Task: estimate the DFT (PBEsol) result for the (110) Pd2In surface in C2/m, monoclinic (14.7 Å film).
Answer: E_surf 1.59 J/m²

Q: What does rev-vdW-DF2 give for a two-dimensional crystal of AuPS2 in Pm, monoclinic (3 layers)?
A: The cleaving energy is 0.36 J/m².

Q: What does mTASK give for the point defect As_{Pb} in rock-salt PbTe (1 in 16)?
A: The calculated largest eigenvalue gap in the neighborhood of the Fermi level is 1.354 eV and the calculated HOMO-LUMO energy gap ΔE_HL is 0.000 eV.
Measurements on undoped PbTe (cubic, Fm-3m) find a band gap of 0.31 eV (298 K).

Q: What does DFT (PBEsol) give for the (100) surface of CeScSb in I4/mmm (8.8 Å film)?
A: The E_surf is 1.14 J/m².

Q: What does hybrid DFT (HSE06) give for Sc7Ge2Te2 in Imm2, orthorhombic?
A: The density of electronic states g(E) within roughly 0.4 eV on either side of the Fermi level is 0.624 states/eV per atom.

Q: What does DFT (r2SCAN) give for Hf substituting for Pu in PuSe in Fm-3m (1 in 16)?
A: The density of electronic states g(E) within roughly 0.4 eV on either side of the Fermi level is 1.220 states/eV per atom, the electron spin polarization in an energy window around E_F is 80.60 %, the net spin magnetization integrated over the cell is 85.87 μ_B and the maximum local spin moment is 5.235 μ_B.

Task: estimate the DFT (r2SCAN) result for Zr3V2C5 in R-3m (remark: doubtful: the cell's symmetry or starting geometry may have kept it from a lower structure).
Answer: lattice parameter along the a axis 3.196 angstrom and cell length c 38.54 angstrom

Q: What does DFT (r2SCAN) give for the (010) GeO2 surface in Cc, monoclinic (8.9 Å film) (remark: doubtful: the cells may differ in a second way, such as a distortion that only some of them made, so their differences needn't come from the stated change)?
A: The electron affinity (EA) is 4.88 eV.

Task: estimate the rVV10 result for a sheet of ZrMo2Se4Te2 in Cm (2 layers) (remark: doubtful).
Answer: work function Φ 5.06 eV

Task: estimate the SOGGA result for the (010) BaSI surface in C2/m, monoclinic (12.7 Å film).
Answer: electron affinity (EA) 2.88 eV

Q: What does DFT (r2SCAN) give for the (110) VB surface in I4_1/amd, tetragonal (6.3 Å film)?
A: The work function Φ is 4.64 eV.

Task: estimate the hybrid DFT (HSE06) result for Ba3Fe2SnO9 in P-3m1, trigonal.
Answer: formation energy -2.05 eV/atom

Task: estimate the DFT (r2SCAN) result for the point defect Pb_{Fe} in B2 CoFe (1 in 16).
Answer: substitutional energy 2.52 eV

Q: What does DFT (PBEsol) give for the (001) CrGe2 surface in Pnma, orthorhombic (8.2 Å film)?
A: The average nearest-neighbor distance ⟨d_NN⟩ is 2.481 angstrom, the extent of the slab's atomic coordinates along the surface normal is 6.608 angstrom and the shortest nearest-neighbor distance is 2.469 angstrom.

Task: estimate the GAM result for the point defect Au_{Ag} (site 1 of 4) in Ag5Al7 in Pm, monoclinic (1 in 10) (remark: doubtful: it relaxed to a cell whose proportions differ from the given one's by over 8%).
Answer: density of electronic states g(E) within roughly 0.4 eV on either side of the Fermi level 0.351 states/eV per atom

Task: estimate the r2SCAN+rVV10 result for the (110) GaNbO4 surface in I4_1md, tetragonal (9.3 Å film).
Answer: electron affinity (EA) 5.22 eV

Task: estimate the MS0 result for the (100) surface of Ba2AgSbO6 in I4/m (8.4 Å film).
Answer: calculated bandgap 0.67 eV

Q: What does DFT (PBEsol) give for the point defect Sn_{Si} in anticotunnite Mg2Si (1 in 16)?
A: The density of electronic states g(E) within roughly 0.4 eV on either side of the Fermi level is 0.235 states/eV per atom.

Q: What does TM give for CuSbSe in P2_13, cubic?
A: The density of electronic states g(E) within roughly 0.4 eV on either side of the Fermi level is 0.493 states/eV per atom.

Q: What does optB86b-vdW give for the point defect Sn_{As} in BiAsSe in Pnma, orthorhombic (1 in 8)?
A: The density of electronic states g(E) within roughly 0.4 eV on either side of the Fermi level is 0.196 states/eV per atom.

Q: What does HISS give for the (10-10) surface of PdTl2F6 in P-3m1 (10.2 Å film)?
A: The electron affinity (EA) is 4.19 eV.

Q: What does hybrid DFT (HSE06) give for the neutral point defect Va_{Ga} (site 1 of 2) in InGaN2 in Amm2, orthorhombic (32-atom cell)?
A: The calculated largest eigenvalue gap in the neighborhood of the Fermi level is 0.880 eV, the calculated HOMO-LUMO energy gap ΔE_HL is 0.880 eV, the net spin magnetization integrated over the cell is 3 μ_B and the maximum local spin moment is 0.711 μ_B.
In the lab, In0.5Ga0.5N (alloy, wurtzite, P63mc) shows a band gap of 1.75 eV (film, 295 K, optical absorption).

Q: What does r2SCAN+SOC give for the (110) Ti4TaAl5 surface in P4/mmm, tetragonal (7.9 Å film)?
A: The density of electronic states g(E) within roughly 0.2 eV on either side of the Fermi level is 0.886 states/eV per atom.

Q: What does DFT-LDA give for a neutral Li interstitial in Na2PdO3 in C2/m (36-atom cell)?
A: The calculated HOMO-LUMO energy gap ΔE_HL is 0.127 eV.

Q: What does DFT-LDA give for SrPd6Sb4 in P-6m2, hexagonal?
A: The density of electronic states g(E) within roughly 0.4 eV on either side of the Fermi level is 0.480 states/eV per atom.

Task: estimate the SevenNet-0 (machine-learned potential) result for the neutral point defect Va_{Ni} in WRu2Ni in P4/mmm, tetragonal (32-atom cell, from the pure elements).
Answer: energy of formation 2.23 eV

Task: estimate the SevenNet-l3i5 (machine-learned potential) result for ScPtCu in I4mm, tetragonal (remark: without LO-TO splitting).
Answer: top zone-centre optical mode 212 1/cm

Task: estimate the r2SCAN+D3(BJ)+SOC result for the point defect Br_{Se} (site 7 of 7) in Pt3ZrTeSe7 in P3m1, trigonal (1 in 21).
Answer: density of electronic states g(E) within roughly 0.4 eV on either side of the Fermi level 0.291 states/eV per atom

Q: What does HSE06+D3 give for a two-dimensional crystal of Ga2TeSe in P6_3mc, hexagonal (1 layer) (remark: doubtful)?
A: The valence band maximum below the vacuum level is 5.94 eV.

Q: What does OFR2 give for RuIr2Si2 in P-3m1, trigonal (remark: doubtful: it includes the strain energy of another functional's geometry)?
A: The formation energy is -0.53 eV/atom.

Q: What does DFT (r2SCAN) give for Sc5Ge3 in Fmmm, orthorhombic?
A: The lattice parameter along the a axis is 10.22 angstrom, the b lattice parameter is 10.22 angstrom and the cell length c is 12.39 angstrom.

Task: estimate the DFT (r2SCAN) result for La substituting for Sr in SrCuW2O8 in P-1 (1 in 4).
Answer: lattice parameter along the a axis 4.885 angstrom, b lattice parameter 6.025 angstrom, cell length c 6.438 angstrom, average nearest-neighbor distance at the 6-coordinate dopant site 2.453 angstrom and relative change in volume per atom -0.134 %